Computed values

Task: estimate the DFT-r2SCAN result for Pb2WO5 (space group C2/m, No. 12).
Answer: static relative permittivity 18.0
As measured, Pb2WO5 (phase not stated) has a static permittivity of 16.4 (ceramic, microwave frequency).

Task: estimate the DFT-PBEsol result for NaInS2 (space group R-3m, No. 166) ((0001) biaxial strain, ε = +1%).
Answer: static relative permittivity 15.3

Q: What does DFT-PBE give for rock-salt barium sulfide (space group Fm-3m, No. 225) (-1% uniaxial strain parallel to [001])?
A: The static relative permittivity is 14.8.
In experiments on unstrained BaS (Fm-3m), the static permittivity is 11.3.

Task: estimate the DFT-PBEsol result for layered hexagonal aluminum nitride (remark: doubtful).
Answer: static relative permittivity 19.2
Experimentally, AlN (phase not stated) has a static permittivity of 8.5 (ceramic, solid-phase sintered).

Q: What does DFT-PBE give for LiAgCl2 (space group Pmn21, No. 31)?
A: The static relative permittivity is 6.1.

Q: What does DFT-PBE give for OsPAs (space group Pmn21, No. 31) (external pressure of 6 GPa) (remark: doubtful)?
A: The static relative permittivity is 30.7.

Q: What does DFT-PBEsol give for anatase (titanium dioxide) (external pressure of 6 GPa)?
A: The static relative permittivity is 43.1.
In the lab, TiO2 (anatase, I41/amd) at ambient pressure shows a static permittivity of 31 (298 K, at 1 MHz).

Q: What does DFT-PBE give for ScB2AlN4 (space group P-42m)?
A: The static relative permittivity is 17.3.

Task: estimate the DFT-PBEsol result for beta-germanium nitride ((0001) biaxial strain, ε = +3%).
Answer: static relative permittivity 10.4
Experiment gives Ge3N4 (amorphous) a static permittivity of 8 (CVD film).

Task: estimate the DFT-PBEsol result for ordered AlP0.5As0.5 (space group P3m1, No. 156) ((0001) biaxial strain, ε = +1.5%).
Answer: static relative permittivity 11.2

Task: estimate the DFT-PBEsol result for 3R-ScCuO2 (external pressure of 1.5 GPa).
Answer: static relative permittivity 13.2

Q: What does DFT-PBE give for ordered Ga0.5Al0.5N (space group Pm, No. 6)?
A: The static relative permittivity is 9.7.

Task: estimate the DFT-PBE result for LaTi2TaO8 (space group I-4m2, No. 119).
Answer: static relative permittivity 24.8

Q: What does DFT-PBEsol give for double perovskite Ba2ScNbO6 (space group Fm-3m) (+1.6% biaxial strain in the (001) plane)?
A: The static relative permittivity is 80.1.
In the lab, unstrained Ba2ScNbO6 (phase not stated) shows a static permittivity of 35.7 (ceramic, microwave).

Task: estimate the PBE+D3(BJ) result for zirconium tetrachloride (ZrCl4) (space group P2/c, No. 13) (uniaxially strained by -4.5% along [010], zero transverse strain).
Answer: static relative permittivity 6.6

Q: What does DFT-PBE give for 2H-copper gallium oxide ((0001) biaxial strain, ε = +2%)?
A: The static relative permittivity is 11.0.

Q: What does DFT-PBEsol give for w-boron nitride (space group P63mc, No. 186) (+3% uniaxial strain parallel to [0001])?
A: The static relative permittivity is 7.0.
Measurements on unstrained BN (hexagonal, P63/mmc) find a static permittivity of 4.08 (ceramic, 298 K, at 1 MHz).

Task: estimate the DFT-PBE result for sodium oxide (Na2O) (space group Fm-3m, No. 225) (-2.4% uniaxial strain parallel to [111]).
Answer: static relative permittivity 7.4
In the lab, unstrained Na2O (Fm-3m) shows a static permittivity of 15 (at 450 MHz).

Task: estimate the DFT (LDA) result for Al3P2As (space group Imm2, No. 44) (+2.4% equibiaxial strain in (001), other strain components zero).
Answer: static relative permittivity 11.2

Task: estimate the r²SCAN+D3(BJ)-ATM result for ThO2 (space group Fm-3m) (+2% biaxial strain in the (001) plane).
Answer: static relative permittivity 22.8
In the lab, unstrained ThO2 (Fm-3m) shows a static permittivity of 18.9 (low-frequency dielectric measurement).

Task: estimate the DFT-PBEsol result for TaNbO5 (space group Pmc21, No. 26) (+2.4% equibiaxial strain in (010), other strain components zero).
Answer: static relative permittivity 16.1

Task: estimate the DFT-PBEsol result for B3PAsSb (space group Cm, No. 8) (remark: doubtful).
Answer: static relative permittivity 10.9

Task: estimate the DFT-PBEsol result for MgScGaSnN4 (space group Pm, No. 6) (remark: doubtful).
Answer: static relative permittivity 11.8

Task: estimate the DFT-PBEsol result for ordered Hf0.5Zr0.5O2 (space group P21/c, No. 14).
Answer: static relative permittivity 30.8
In experiments on Hf0.5Zr0.5O2 (alloy, mixed orthorhombic/tetragonal), the static permittivity is 61 (298 K, 10 nm ALD film, oxygen-deficient (0.1 s ozone dose), 1 kHz, zero bias, small-signal capacitance).